Computed values

When GdScS3 (Pnma, no. 62) is calculated with HSE06 hybrid DFT, the theoretical least direct gap is 1.14 eV. In the lab, it shows a band gap of 2.1 eV (optical band gap).